Simulation summary

We ran rev-vdW-DF2 on an ultrathin sheet of NiIBr in No. 160 (1-layer slab) and found that its largest on-site spin moment is 1.274 μ_B. When MgCr2O4 in I41/amd is calculated with LDA, the largest on-site spin moment is 2.925 μ_B. When it is measured, the ordered moment is 1.94 μB (for Cr, neutron diffraction). We ran HSEsol on Pb2TiRuO6 in I4/m and found that its largest on-site spin moment is 1.139 μ_B. We ran PBE0 on a Se_Pb⁰ center in B1 lead(II) selenide (32-atom simulation cell) and found that its largest on-site spin moment is 0.847 μ_B. When a H_i⁰ center in InGaAl4N6 in No. 8 (36-atom simulation cell) is calculated with GGA-PBEsol, the largest on-site spin moment is 0.163 μ_B. When CdCl2-type NiCl2 in R-3m is calculated with LDA, the largest on-site spin moment is 1.389 μ_B. Experimentally, it has an ordered moment of 2.11 μB (CdCl2 type, for Ni). We ran r²SCAN on Si12CN15 in No. 143 and found that its largest on-site spin moment is 0.390 μ_B. When ilmenite-type manganese metastannate is calculated with vdW-DF-C09, the largest on-site spin moment is 4.506 μ_B. When a Pb_Ga center in a sheet of gallium(II) selenide (GaSe) (biaxial ε_∥ = +2%, doping level 1 in 18) is calculated with r²SCAN, the largest on-site spin moment is 0.141 μ_B. We ran GGA-PBEsol on Na17CdSb6 in No. 189 (remark: doubtful) and found that its largest on-site spin moment is 0.007 μ_B. When a H_i⁰ center in Pb2HfZrO6 in No. 160 (30-atom simulation cell) is calculated with GGA-PBEsol (remark: doubtful), the largest on-site spin moment is 0.363 μ_B. We ran r²SCAN on a (001)-oriented surface of manganese disulfide (MnS2) in No. 205 (t_film = 5.4 Å) and found that its largest on-site spin moment is 3.126 μ_B.